First-principles data

At the PBE level, EuSiO3 (P212121) shows an atomic volume of 14.7 Å3/atom. At the HSEsol level, TaCu3Te4 (P-43m) shows a magnetic moment per atom of 0.00 μB/atom. At the r²SCAN level, Bi2Co2Cs (I4/mmm) (remark: the magnetic order is undecided) shows a site magnetic moment (max.) of 1.98 μB, a saturation magnetization of 0.00 T, an abs((N_↑ − N_↓)/(N_↑ + N_↓)) at E_F of 0.0 % and an energetic preference for ferromagnetism over the lowest-lying alternative ordering of -1 meV per magnetic atom. According to derived from the RPA on formation and cohesion (on PBEsol's orbitals), VCsN2 (Cmce) has a ΔE_f per N atom (RPA) of -1.39 eV. At the a fit to the RPA's screening (on r2SCAN's bands) level, HgMgCs2F6 (Fm-3m) shows a screening wave vector of 1.39 Å⁻¹. According to r2SCAN+rVV10, CoCuYSrO5 (P4mm) has an atomic volume of 12.0 Å3/atom. According to r²SCAN, NaFe2O4 (Cm) has a site magnetic moment (max.) of 3.68 μB, a saturation magnetization of 0.00 T and an energetic preference for ferromagnetism over the lowest-lying alternative ordering of -172 meV per magnetic atom. At the r2SCAN+rVV10 level, ilmenite-type MnMgO3 shows a mass per unit volume of 4.43 g/cc, an energy above the convex hull of competing phases of -17 meV/atom and an E_coh of 5.28 eV/atom. At the r2SCAN+rVV10 level, Au2CaNaSb2 (P3m1) shows a shear modulus of 30 GPa and a Young's modulus of 79 GPa. At the PBE level, Mn2Br3Cl (P-3m1) shows an atomic volume of 26.0 Å3/atom. According to r2SCAN+rVV10, Be4Si2O9H2 (Imm2) has a formation energy per atom of -2.65 eV/atom. At the r²SCAN level, Be2NiZr (P21/m) (no spin) shows a formation energy per atom of -0.30 eV/atom. At the r2SCAN+rVV10 level, WO3 (R3c) shows a mass per unit volume of 7.47 g/cc, an energy above the convex hull of competing phases of 11 meV/atom and an E_coh of 6.56 eV/atom. In experiments on WO3 (P21/c), the density is 7.16 g/cm³ (specific gravity) and the cohesive energy is 2439.8 kJ/mol (enthalpy of atomisation at 298.15 K). At the r²SCAN level, Fe5Ge2Te2 (P-3m1) shows an atomic volume of 17.7 Å3/atom. At the HSE06 level, Hg2O (P6122) shows a calculated energy gap of 0.46 eV. According to r²SCAN, PtMnGe (P63/mmc) has a magnetic moment per atom of 1.39 μB/atom. In experiments on PtMnGe (P-62c), the saturation moment per atom is 1.1 μB (powder, 1.8 K, SQUID magnetometry). At the r2SCAN+rVV10 level, PbMn2O6C (P1) shows a magnetic moment per atom of 0.10 μB/atom. At the r²SCAN level, CuOs3TaHf5 (P4/nmm) shows a mass per unit volume of 16.22 g/cc, an energy above the convex hull of competing phases of 108 meV/atom, an E_coh of 7.20 eV/atom and an electronic DOS g(E_F) of 0.87 per eV per atom. At the r2SCANh level, LaTiO3Cl (C2/m) shows a magnetic moment per atom of 0.00 μB/atom. At the HSE06 level, KPbSb (P63mc) shows a formation energy per atom of -0.36 eV/atom. According to HSEsol, Au3RbSe2 (P-3m1) has a formation energy per atom of -0.46 eV/atom. According to r²SCAN, AlTiSc2C4 (Immm) has an atomic volume of 11.0 Å3/atom. According to PBE, Ta2HgO6 (Cmc21) has a formation energy per atom of -2.23 eV/atom. According to r2SCAN+U, CaGa2O4 (Fd-3m) has a mass per unit volume of 4.93 g/cc.